V4O5 (No. 87) was studied in DFT (PBEsol), where its density of states within about 0.2 eV of the Fermi level equals 0.767 states/eV per atom, its spin polarisation near the Fermi level equals 53.93 % and its largest spin moment on one atom equals 1.017 μB.
Within HSE06 hybrid DFT, Sc5BiSe4 (No. 71) (+0.5% isotropic strain within the (001) plane) is found to have a density of states within about 0.2 eV of the Fermi level of 0.462 states/eV per atom.
MgSc2Ni (P4/mmm) was studied in DFT-LDA, where its density of states within about 0.2 eV of the Fermi level equals 0.770 states/eV per atom and its mean Fermi velocity equals 3.324 10⁵ m/s.
Within DFT (PBEsol), Ag5Al4 (Immm) (-2.4% biaxial strain in the (010) plane) is found to have a density of states within about 0.2 eV of the Fermi level of 0.322 states/eV per atom, an energy relative to the unstrained cell of 0.859 meV/atom and a mean in-plane stress, positive in tension of -0.524 GPa.
PdAu2AgIn2 (No. 160) was studied in r2SCAN meta-GGA, where its density of states within about 0.2 eV of the Fermi level equals 0.369 states/eV per atom.
Within DFT (PBEsol), rock salt indium monoarsenide (under 4 GPa) is found to have a density of states within about 0.2 eV of the Fermi level of 0.531 states/eV per atom and a mean Fermi velocity of 8.755 10⁵ m/s.
ZrTiIr (Imma) (+1% biaxial strain in the (001) plane) was studied in DFT (PBEsol), where its density of states within about 0.2 eV of the Fermi level equals 0.798 states/eV per atom, its energy relative to the unstrained cell equals 2.575 meV/atom and its mean in-plane stress, positive in tension equals 2.521 GPa.
YScAu2Si2 (No. 156) (using the YScAu2Ge2 cell parameters) was studied in MS-PBEl (remark: doubtful: the average over energy may be far from the value at the Fermi level itself, and can even change the other way), where its density of states within about 0.2 eV of the Fermi level equals 0.320 states/eV per atom.
Within HSE06 hybrid DFT, Y4Au3Zn (No. 123) is found to have a density of states within about 0.2 eV of the Fermi level of 0.460 states/eV per atom.
ordered Cu4Sn0.5Ge0.5 (No. 89) (ε = +1% along [110], all other strain components zero) was studied in HSE06 hybrid DFT, where its density of states within about 0.2 eV of the Fermi level equals 0.174 states/eV per atom, its energy relative to the unstrained cell equals 0.720 meV/atom and its uniaxial stress, positive in tension equals 1.548 GPa.
When NiAl (Pm-3m) is measured, the shear modulus is 70 GPa (single crystal, aggregate average of measured single-crystal constants), the Young's modulus is 188 GPa and the Poisson's ratio is 0.307. B2 NiAl (Pm-3m) was studied in DFT (PBEsol), where its density of states within about 0.2 eV of the Fermi level equals 0.408 states/eV per atom, its mean Fermi velocity equals 7.200 10⁵ m/s, its shear modulus (Hill average) equals 79.20 GPa, its Young's modulus (Hill average) equals 206.2 GPa, its Poisson's ratio (Hill average) equals 0.302 and its longitudinal speed of sound in a polycrystal equals 6.780 km/s.
Ti5Co4Pt (P4/mmm) was studied in optB86b-vdW, where its density of states within about 0.2 eV of the Fermi level equals 1.270 states/eV per atom, its spin polarisation near the Fermi level equals 4.18 % and its largest spin moment on one atom equals 0.507 μB.
γ-TiAl (P4/mmm) was studied in HSE03, where its density of states within about 0.2 eV of the Fermi level equals 0.609 states/eV per atom and its mean Fermi velocity equals 5.005 10⁵ m/s.
Within HSEsol, MgAu5Sn (No. 123) is found to have a density of states within about 0.2 eV of the Fermi level of 0.321 states/eV per atom.
Within r2SCAN+rVV10, MgHg2Te3 (P-3m1) is found to have a density of states within about 0.2 eV of the Fermi level of 0.502 states/eV per atom.
Sr2RhPtSi2 (No. 115) was studied in SCAN, where its density of states within about 0.2 eV of the Fermi level equals 0.340 states/eV per atom.
Within DFT (PBEsol), MnP-type nickel monosilicide ([001]–[100] shear strain: +1.8%) is found to have a density of states within about 0.2 eV of the Fermi level of 0.263 states/eV per atom, an energy relative to the unstrained cell of 1.727 meV/atom and a shear stress of 2.593 GPa.
MnFe3Co3Pt (No. 25) (+0.8% isotropic strain within the (010) plane) was studied in DFT (PBEsol), where its density of states within about 0.2 eV of the Fermi level equals 0.884 states/eV per atom, its spin polarisation near the Fermi level equals -10.08 %, its largest spin moment on one atom equals 2.769 μB, its energy relative to the unstrained cell equals 1.740 meV/atom and its mean in-plane stress, positive in tension equals 3.031 GPa.
Hf3Mn4Al (No. 166) was studied in DFT-LDA, where its density of states within about 0.2 eV of the Fermi level equals 1.016 states/eV per atom, its spin polarisation near the Fermi level equals -80.60 % and its largest spin moment on one atom equals 1.804 μB.
PbCdSnTe3 (P3m1) was studied in r2SCAN meta-GGA, where its density of states within about 0.2 eV of the Fermi level equals 0.022 states/eV per atom.
Within TM, CrPt (No. 51) (remark: not the ground state; doubtful) is found to have a density of states within about 0.2 eV of the Fermi level of 0.791 states/eV per atom and a mean Fermi velocity of 3.070 10⁵ m/s.
Within rSCAN, VCuAl (No. 129) is found to have a density of states within about 0.2 eV of the Fermi level of 0.501 states/eV per atom.
Hf2Zr2O (P4/mmm) was studied in BEEF-vdW, where its density of states within about 0.2 eV of the Fermi level equals 0.757 states/eV per atom, its shear modulus (Hill average) equals 71.74 GPa, its Young's modulus (Hill average) equals 182.5 GPa, its elastic constant C11 equals 206.6 GPa, its elastic constant C12 equals 90.58 GPa and its elastic constant C13 equals 101.0 GPa.
Sr2Mn2OSe2F2 (I4/mmm) (spins ferromagnetic) was studied in BEEF-vdW, where its density of states within about 0.2 eV of the Fermi level equals 0.359 states/eV per atom, its spin polarisation near the Fermi level equals 14.21 % and its largest spin moment on one atom equals 4.062 μB.
Within HISS, Ti2CoSb (No. 11) is found to have a density of states within about 0.2 eV of the Fermi level of 0.354 states/eV per atom.
HfMn2Ga4 (Immm) was studied in HSE06 hybrid DFT, where its density of states within about 0.2 eV of the Fermi level equals 0.388 states/eV per atom, its spin polarisation near the Fermi level equals -36.41 % and its largest spin moment on one atom equals 4.131 μB.
Mn2Mo2Cr3Ru (No. 47) was studied in WC (remark: doubtful), where its density of states within about 0.2 eV of the Fermi level equals 0.939 states/eV per atom, its spin polarisation near the Fermi level equals 52.37 % and its largest spin moment on one atom equals 2.824 μB.
Sb4SeTe5 (Imm2) was studied in r2SCAN meta-GGA, where its density of states within about 0.2 eV of the Fermi level equals 0.612 states/eV per atom.
NiPd4In (No. 65) (under 6 GPa) was studied in r2SCAN meta-GGA, where its density of states within about 0.2 eV of the Fermi level equals 0.653 states/eV per atom, its spin polarisation near the Fermi level equals -46.60 % and its largest spin moment on one atom equals 0.814 μB.
Within HSE06 hybrid DFT, Al3CoNi (No. 156) is found to have a density of states within about 0.2 eV of the Fermi level of 0.384 states/eV per atom, a shear modulus (Hill average) of 87.08 GPa, a Young's modulus (Hill average) of 218.6 GPa, an elastic constant C11 of 254.9 GPa, an elastic constant C12 of 98.16 GPa and an elastic constant C13 of 84.17 GPa.
Within DFT (PBEsol), ordered Sb3Te0.5Se1.5 (No. 6) (+3.6% isotropic strain within the (100) plane) is found to have a density of states within about 0.2 eV of the Fermi level of 0.379 states/eV per atom, an energy relative to the unstrained cell of 16.33 meV/atom and a mean in-plane stress, positive in tension of 2.440 GPa.
MnFeGe (Pmmn) was studied in DFT (PBEsol), where its density of states within about 0.2 eV of the Fermi level equals 0.595 states/eV per atom, its spin polarisation near the Fermi level equals -43.41 % and its largest spin moment on one atom equals 2.705 μB.